## CuAu-ordered copper indium diselenide, +2% biaxial strain in the (001) plane, other dimensions held
rSCAN results
energy relative to the unstrained structure: 7.021 meV atom⁻¹
⟨σ$_{∥}$⟩ (tension positive): 2.449 GPa

## calcium magnesium metasilicate diopside, -2% biaxial strain in the (001) plane
HSE06@PBE results
calculated energy gap: 7.44 eV

## Hg2ZnTe3 [C2]
PBE0@PBE results
calculated energy gap: 1.46 eV

## titanium dibromide [#164]
LDA results
near-Fermi-level density of states (DOS, window half-width ≈ 0.2 eV): 0.744 states/eV per atom
average Fermi velocity: 2.630 10⁵ m/s
largest atomic spin magnetic moment: 0.000 μ_B

## ZrSn$_{3}$S$_{8}$ (zirconium tin sulfide) [#166], +1.5% biaxial strain in the (0001) plane
PET-OMAD-S+D3(BJ) (machine-learned potential) results
volume: 22.2 Å³ per atom

## Cr-Fe-Sn compound Cr$_{3}$Fe$_{3}$Sn$_{2}$ [#38]
PBEsol results
formation energy: 0.16 eV per atom

## LaYB$_{6}$C$_{6}$ [#160], +2% biaxial strain in the (0001) plane
PBE results
calculated energy gap: 0.00 eV

## hexagonal tungsten(VI) oxide [#191], at 5 GPa
PBEsol results
cell parameter a: 7.309 Å
c-axis lattice parameter: 3.768 Å
ρ: 6.625 g/cc
avg. NN distance r$_{NN}$: 1.885 Å
shortest O nearest-neighbour distance: 1.884 Å
distance from O to its farthest first-shell neighbor: 1.887 Å
observed: WO3 (P21/c) at ambient pressure: density = 7.16 g/cm³ (crystalline, approximate); WO3 (P6/mmm) at ambient pressure: a = 7.298, c = 3.899 Å (powder, diffraction)